First-principles data

gallium selenide, 2D sheet, ε = +1.6% along the shortest lattice translation, zero transverse strain by PET-MAD-S 1.6+D3(BJ) (machine-learned potential) (remark: without LO-TO splitting) -> highest zone-center phonon 299 cm⁻¹
gallium telluride (P63mc) by PBE+D3(BJ) -> volume 29.9 Å³ per atom; vs experiment: GaTe (C2/m): volume = 29.94 Å³/atom (diffraction)
Ca3In2As4 (Pnnm), (010) plane strained biaxially by -1.5% by PBEsol -> calculated band gap 0.23 eV
TiMo3S8 (P-6m2), -3% biaxial strain in the (0001) plane, other dimensions held by GFN1-xTB (tight binding) (remark: doubtful: it relaxed to a cell whose proportions differ from the given one's by over 8%) -> energy relative to the unstrained cell 20.03 meV/atom, mean in-plane stress, positive in tension -6.443 GPa
Zr4ZnGeC2 (P-6m2) by SevenNet-0 (machine-learned potential) -> lowest optical phonon at the zone centre (negative if imaginary) 51.41 cm⁻¹
ZrTi5N6 (C2/m), +2.4% uniaxial strain along [100] by LDA -> density of states within about 0.4 eV of the Fermi level 0.421 states/eV per atom
L10 PdZn by PBEsol -> volume 13.7 Å³ per atom; vs experiment: volume = 14.06 Å³/atom (diffraction)
PtCu2 (Fm-3m), on the lattice of PtAl2 by SCAN (remark: doubtful) -> density of states within about 0.2 eV of the Fermi level 0.438 states/eV per atom